Computed values

PBE+D3(BJ) run on demicheleite-(Br) (bismuth sulfobromide), +1.2% uniaxial strain parallel to [001] finished: largest Br–ligand distance in the first coordination shell = 3.048 angstrom, mean transverse strain ε_trans = -0.345 %
AM05 run on fluorite-type tin dioxide (Fm-3m, cubic) finished: calculated band-gap energy = 0.0 eV; vs lab value: SnO2 (P42/mnm): band gap = 3.6 eV (n-type)
SevenNet-l3i5 (machine-learned potential) run on Al2SiO5 (Cmcm, orthorhombic) finished: mean atomic volume = 9 Å³ per atom; vs lab value: Al2SiO5 (P-1): volume = 9.17 Å³/atom (298 K, diffraction)
vdW-DF2 run on TiSnPb2O6 (P4/mmm, tetragonal) (remark: doubtful: it includes the strain energy of another functional's geometry) finished: formation energy per atom = -2.0 eV per atom